face-centered tetragonal In, under uniaxial strain of -0.8% in the [110] direction by r²SCAN+SOC → DOS near EF (about ±0.2 eV) 0.406 states/eV per atom, Fermi-surface average of vF 16.34 10⁵ m/s, isotropically averaged Drude plasma energy 10.61 eV, direction-averaged ρλ 7.416 10⁻¹⁶ Ω m²; vs lab value: unstrained In (I4/mmm): plasma energy 10.9 eV (unrestricted Drude plus two-Lorentz fit)
tetragonal RhTa4Zr (P4/mmm, no. 123) by DFT (PBEsol) → DOS near EF (about ±0.2 eV) 0.964 states/eV per atom, isotropically averaged Drude plasma energy 5.300 eV, in-plane Drude plasma frequency 5.749 eV, bare c-axis plasma frequency ωp,c 4.262 eV, direction-averaged ρλ 8.313 10⁻¹⁶ Ω m², ρλ figure of merit for basal-plane transport 7.258 10⁻¹⁶ Ω m²
trigonal C4SiTa2W (P3m1, no. 156) by HSE06 hybrid DFT → DOS near EF (about ±0.2 eV) 0.351 states/eV per atom, Voigt–Reuss–Hill shear modulus 71.43 GPa, polycrystalline Young's modulus (Hill) 194.5 GPa, stiffness matrix element C11 348.6 GPa, stiffness matrix element C12 155.4 GPa, stiffness matrix element C13 171.0 GPa
cubic AlCoIrZr (F-43m, no. 216) by vdW-DF-cx → DOS near EF (about ±0.2 eV) 0.389 states/eV per atom, Fermi-surface average of vF 3.648 10⁵ m/s, spin polarization near the Fermi level 56.14 %, maximum spin magnetic moment on a single atom 0.947 μ_B
tetragonal AsMnOSc (P4/nmm, no. 129) by DFT (PBEsol) → DOS near EF (about ±0.2 eV) 0.337 states/eV per atom, spin polarization near the Fermi level -31.28 %, maximum spin magnetic moment on a single atom 1.674 μ_B
RhPtAl2 (I4/mmm) by WC → DOS near EF (about ±0.2 eV) 0.263 states/eV per atom, Fermi-surface average of vF 8.666 10⁵ m/s
orthorhombic Nb3W5 (Pmm2, no. 25) by r²SCAN+SOC → DOS near EF (about ±0.2 eV) 0.771 states/eV per atom
tetragonal Ag2Cu (I4/mcm, no. 140) by SCAN → DOS near EF (about ±0.2 eV) 0.295 states/eV per atom
HfRuIrGa (F-43m), on the lattice of TiRuIrGa by DFT (PBEsol) → DOS near EF (about ±0.2 eV) 0.069 states/eV per atom
monoclinic HfS2Se2Sn (Cm, no. 8), under uniaxial strain of -1.5% in the [001] direction by DFT-LDA → DOS near EF (about ±0.2 eV) 0.218 states/eV per atom
1T-SiTe2 (P-3m1), on the lattice of AsTe2 by rMS-RPBEl → DOS near EF (about ±0.2 eV) 0.570 states/eV per atom
tetragonal CuGa2SrZn (I-4m2, no. 119) by HSE06 hybrid DFT → DOS near EF (about ±0.2 eV) 0.396 states/eV per atom
trigonal Hf3O2S2Zr (P3m1, no. 156) by DFT (PBEsol) → DOS near EF (about ±0.2 eV) 0.350 states/eV per atom, Voigt–Reuss–Hill shear modulus 92.11 GPa, polycrystalline Young's modulus (Hill) 237.4 GPa, stiffness matrix element C11 287.4 GPa, stiffness matrix element C12 125.3 GPa, stiffness matrix element C13 145.1 GPa
CdNi2AuN (P4/mmm) by AM05 → DOS near EF (about ±0.2 eV) 0.766 states/eV per atom
monoclinic Nb3Ta (P2/m, no. 10) by DFT (PBEsol) → DOS near EF (about ±0.2 eV) 1.470 states/eV per atom, Fermi-surface average of vF 4.164 10⁵ m/s, Voigt–Reuss–Hill shear modulus 44.72 GPa, polycrystalline Young's modulus (Hill) 124.3 GPa, isotropically averaged Drude plasma energy 8.318 eV, direction-averaged ρλ 4.376 10⁻¹⁶ Ω m²
cubic AlCoIrTi (F-43m, no. 216) by PBEsol+SOC (remark: doubtful: the average over energy may be far from the value at the Fermi level itself, and can even change the other way) → DOS near EF (about ±0.2 eV) 0.390 states/eV per atom